Nb$_{2}$AlC MAX phase in P6$_{3}$/mmc | LAK | atomic volume 14.8 Å³ per atom
ilmenite-type magnesium titanium trioxide | DFT-r2SCAN | atomic volume 10.2 Å³ per atom; vs experimental value: volume 10.25 Å³/atom (diffraction)
o-LuFeO$_{3}$ | vdW-DF2 | atomic volume 11.8 Å³ per atom; vs experimental value: volume 10.94 Å³/atom (diffraction)
Ni$_{2}$MnIn intermetallic in Fm$\bar{3}$m | B3LYP | atomic volume 14.5 Å³ per atom; vs experimental value: volume 14.01 Å³/atom (diffraction)
B2 ZrRu | revPBE | atomic volume 17.7 Å³ per atom; vs experimental value: volume 17.16 Å³/atom (diffraction)
Sc5Sn3 in P63/mcm | HSEsol | atomic volume 22.7 Å³ per atom; vs experimental value: volume 22.85 Å³/atom (diffraction)
niobium(III) nitride (NbN) in Fm$\bar{3}$m | AM05 | atomic volume 10.4 Å³ per atom; vs experimental value: volume 10.50 Å³/atom (diffraction)
PrNi5 in P6/mmm | r²SCAN0 | atomic volume 14.7 Å³ per atom; vs experimental value: volume 14.12 Å³/atom (diffraction)